[PBE0@PBE] 4H-SiC (P63mc), at 5 GPa: calculated E_gap = 3.8 eV [measured: SiC (4H, P63mc) at ambient pressure: band gap 3.23 eV (indirect)]
[vdW-DF] LaAlO3 (Imma): V/N = 12 Å³ per atom [measured: LaAlO3 (Pm-3m): volume 11.08 Å³/atom (diffraction)]
[PBE+U] Au3EuSi (P4/nmm, #129): V/N = 22 Å³ per atom
[PBE] Cd4SSeTe2 (P3m1, #156), P3m1-ordered, unlike-pair fraction 30%: formation energy per atom = -0.5 eV per atom
[PBEsol] C15 Al2Ca (Fd-3m, #227): V/N = 21 Å³ per atom [measured: volume 21.49 Å³/atom (diffraction)]
[PBEsol] CdO6Si2Zn (Cm, #8), biaxially strained by +0.75% in the (010) plane (remark: doubtful): directionally averaged hole effective mass (harmonic mean) = 0.842 m_0
[r2SCAN] BiMgRb (P4/nmm, #129): bulk modulus B = 20 GPa
[LDA] HfMo2S8W (P-6m2, #187) (remark: doubtful: it includes the strain energy of another functional's geometry): formation energy per atom = -1.1 eV per atom
[PBEsol] PTa (I4_1md, #109), -0.8% [100] uniaxial strain: V/N = 15 Å³ per atom
[MS2] spinel Cr2CuS4, relaxed from I41/amd: net magnetization = 0.7 μ_B/atom [measured: saturation moment per atom 0.654 μB (normal spinel)]
[SCAN] GeO4Sn (R-3m, #166) (remark: doubtful: it includes the strain energy of another functional's geometry): formation energy per atom = -1.5 eV per atom
[GW (G0W0 from LDA)] AlO4Ta (P-4m2, #115), under an applied pressure of 4.5 GPa: calculated E_gap = 5.0 eV